According to DFT (PBEsol), Mg3HgSe4 (Pm) has a D_calc of 4.562 g cm⁻³, an average distance from each atom to its closest neighbor of 2.579 Å, a lattice parameter a of 6.880 Å, a b of 4.261 Å, a length of lattice vector c of 7.320 Å and a conventional unit-cell parameter β of 90.00 °.
According to MS2, MoSeTe (P-6m2) has an electron band mass of 0.69 m_0.
According to WC, cubic rhenium trioxide (Pm-3m) (ε_biax = +1.5% in the (110) plane, all other strains zero) has a softest optical mode frequency at q = 0 (negative if unstable) of 338.5 cm⁻¹.
At the Stillinger-Weber (force field) level, CdHgSSe (P3m1) (under uniaxial strain of +1.6% in the [0001] direction) shows a volume of 27 Å³ per atom.
According to GFN1-xTB (tight binding), carbon (R-3m) (ε_biax = +2% in the (0001) plane, all other strains zero) (remark: without LO-TO splitting) has a highest optical phonon frequency at Γ of 1381 cm⁻¹. In the lab, unstrained C (diamond, Fd-3m) shows a highest zone-centre phonon of 1332 cm⁻¹ (single crystal, T2g, Raman).
At the r2SCAN meta-GGA level, Y3In2N5 (R-3m) (remark: without LO-TO splitting) shows a highest optical phonon frequency at Γ of 584 cm⁻¹.
According to DFT-LDA, Ti2TaRh6Pt3 (Pmm2) has a theoretical bandgap energy of 0.0 eV.
At the DFT (PBEsol) level, SnPtS2Te2 (P2/m) ((001) in-plane biaxial strain of -1.5%) shows a DOS within ~0.2 eV of EF of 0.267 states/eV per atom, an E_strain of 2.871 meV per atom and an average in-plane stress (tensile positive) of -1.134 GPa.
According to PBE+D4, Al4Sb3Bi (P-4m2) has a softest optical mode frequency at q = 0 (negative if unstable) of 43.79 cm⁻¹.
At the SevenNet-l3i5 (machine-learned potential) level, trigonal Te (P3221) (-0.8% uniaxial strain along [1-100]) shows an E_strain of 0.048 meV per atom and a longitudinal stress in uniaxial tension (+) or compression (−) of -0.056 GPa.
At the CHGNet 0.3.0 (machine-learned potential) level, indium(III) antimonide (Pmmn) shows an E − EZB of 51.67 meV per atom.
According to DFT (PBEsol), ZrW2MoN4 (P2/m) (under uniaxial strain of -0.8% in the [100] direction) has a maximum distance from Zr to its first-shell neighbors of 2.253 Å and a mean transverse normal strain of 0.222 %.
At the DFT (PBEsol) level, Ba2ZrTiO6 (Fm-3m) (under uniaxial strain of +0.5% in the [110] direction) shows an electron band mass of 0.59 m_0.
At the r2SCAN meta-GGA level, CoIrGeSi (Pmn2_1) shows a theoretical bandgap energy of 0.0 eV.
At the DFT-LDA level, Cr3Ge (Pm-3n) shows a theoretical bandgap energy of 0.0 eV. When Cr3Ge (Pm-3n) is measured, the band gap is 0 eV (A15, a metal, no gap).
At the DFT (PBE) level, Zr2CN (P4/mmm) shows an incompressibility of 237 GPa.
According to DFT (PBE), Al3GaS6 (R3) (under uniaxial strain of +2.25% in the [0001] direction) has a softest optical mode frequency at q = 0 (negative if unstable) of 102.1 cm⁻¹, a mean electronic dielectric constant ε∞ of 8.077 and a direction-averaged n(0) of 2.842.
According to DFT-LDA, PtBrCl (Cc) (+0.5% biaxial strain in the (010) plane) has a harmonic average of the effective mass of holes over crystal directions of 1.289 m_0.
According to B3LYP, Zr2TiGeO8 (Cm) (at 15 gigapascals) has a theoretical minimum direct energy gap of 5.552 eV.
At the DFT (PBE) level, diamond-cubic germanium (Fd-3m) (at 8 gigapascals) shows a volume of 22 Å³ per atom. As measured, Ge (Fd-3m) at ambient pressure has a volume of 22.64 Å³/atom (298 K, diffraction).
According to DFT (PBE), In2SbP (P-4m2) (on the lattice of In2AsP) (remark: without LO-TO splitting) has a highest optical phonon frequency at Γ of 309 cm⁻¹.
According to LAK, selenium (C2/m) (at 1 gigapascals) has a theoretical bandgap energy of 0.0 eV. Experiment gives Se (P3121) at ambient pressure a band gap of 1.8 eV (298 K).
At the DFT (PBEsol) level, SnGeSi8C10 (Pm) shows a harmonic average of the effective mass of holes over crystal directions of 0.604 m_0.
At the MACE-MPA-0 (machine-learned potential) level, InGaSb2 (P3m1) (ε_biax = -3.6% in the (10-10) plane, all other strains zero) shows an E_strain of 29.94 meV per atom and an average in-plane stress (tensile positive) of -4.364 GPa.